First-principles data

r2SCAN+rVV10 gives SnZrHfO₆ (#2) a calculated smallest direct gap of 2.37 eV.
hybrid DFT (HSE06) gives cadmium cyanamide (#166) a calculated smallest direct gap of 3.70 eV.
r2SCAN+rVV10 gives In₂TeSe₅ (#156) a calculated smallest direct gap of 0.46 eV.
hybrid DFT (HSE06) predicts that nitrogen dioxide (#11) has a calculated smallest direct gap of 3.08 eV.
hybrid DFT (HSE06) predicts that FeRuO4 (P21/c) has a calculated smallest direct gap of 1.67 eV.
hybrid DFT (HSE06) gives Os₂TiScBi₂KO₁₂ (#146) a calculated smallest direct gap of 1.78 eV, a crystal density of 7.57 g cm⁻³ and an E_compound − E_competing phases of 93 meV atom⁻¹.
r2SCANh predicts that α-Sr2CrO4 (I4/mmm) has a calculated smallest direct gap of 1.56 eV, a crystal density of 5.34 g cm⁻³ and an E_compound − E_competing phases of 13 meV atom⁻¹. Experimentally, Sr2CrO4 (I4/mmm) has a band gap of 0.3 eV (film, in-plane optical conductivity).
hybrid DFT (HSE06) predicts that RuCa₃LiO₆ (#167) has a calculated smallest direct gap of 2.85 eV.
hybrid DFT (HSE06) gives bismuth oxide (#19) a calculated smallest direct gap of 3.32 eV. As measured, Bi2O3 (β, tetragonal, P-421c) has a band gap of 2.58 eV.
hybrid DFT (HSE06) gives MoPt₂O₇ (#14) a calculated smallest direct gap of 1.58 eV.
hybrid DFT (HSE06) gives Tl2S (P63/mmc) a calculated smallest direct gap of 1.12 eV. As measured, Tl2S (R-3) has a band gap of 1.0 eV (approximate).
hybrid DFT (HSE06) predicts that YGd₃K₂Cl₈ (#2) has a calculated smallest direct gap of 1.24 eV.
r2SCAN+rVV10 predicts that In₃ScS₆ (#12) (non-spin-polarized) has a calculated smallest direct gap of 1.59 eV.
hybrid DFT (HSE06) gives Fe₂₁Zn₂Mg₇O₃₉N (#1) a calculated smallest direct gap of 2.14 eV.
r2SCAN+U+rVV10 gives SnHfMn₂O₆ (#146) a calculated smallest direct gap of 2.29 eV.
r2SCAN+rVV10 gives NbLaS₄ (#14) a calculated smallest direct gap of 1.46 eV.
DFT (r2SCAN) predicts that ScIn2N3 (P-3m1) has a calculated smallest direct gap of 1.64 eV.
r2SCAN+rVV10 gives WCu₃Se₅ (#5) a calculated smallest direct gap of 0.27 eV.
DFT (r2SCAN) predicts that HfGdLiO₄ (#62) has a calculated smallest direct gap of 4.94 eV.
hybrid DFT (HSE06) gives Cu₂PbO₂ (#15) a calculated smallest direct gap of 1.72 eV. Experimentally, it has a band gap of 1.7 eV (powder, optical measurement).
r2SCAN+rVV10 gives GaInPb₂Te₅ (#33) a calculated smallest direct gap of 1.29 eV.
hybrid DFT (HSE06) predicts that BeAl2O4 (Pnma) has a calculated smallest direct gap of 8.34 eV. When it is measured, the band gap is 9.0 eV (approximate value).
r2SCAN+rVV10 predicts that ZrAsF (#62) has a calculated smallest direct gap of 0.39 eV.
DFT (r2SCAN) predicts that Hf₃GaN₅ (#6) has a calculated smallest direct gap of 1.28 eV.